Simulation summary

| compound | symmetry | system | functional | remark | result | experiment |
|---|---|---|---|---|---|---|
| BaSr2Ge4Se | I4/mcm | - | r2SCAN+rVV10 | - | K_0 41 GPa | - |
| Sr3SiO5 | P4/ncc | - | r2SCAN+U, at the ground state's structure | - | predicted Ce³⁺ 5d level position below the host CBM 1.39 eV | - |
| B20 RuGe | P213 | elements: metals | r2SCAN | - | lowest formation energy of an A_B + B_A antisite defect pair 2.64 eV | - |
| La3NBr3 | I4132 | - | r2SCAN+rVV10 | - | formation enthalpy -1.87 eV/atom | - |
| SrCo7F16 | Fm-3m | - | r2SCAN+U | - | formation enthalpy -2.52 eV/atom | - |
| Ni3TeO6 | R3 | - | HSE06 | the magnetic order is undecided | maximum atomic magnetic moment μ_max 1.71 μ_B; J_s 0.00 T; energy of the lowest non-ferromagnetic order relative to the ferromagnetic state -8 meV per magnetic atom | ordered moment = 2.03 μB (for Ni, neutron powder diffraction) |
| TiNb4Se8 | P63/mmc | - | r2SCAN+rVV10 | - | V/N 20.6 A^3/atom | - |
| AgCuSiSe3 | Cc | (010) surface plane, sites: 1 | RPA, on RPBE's structures | - | adsorption energy of CO in the random phase approximation -0.38 eV | - |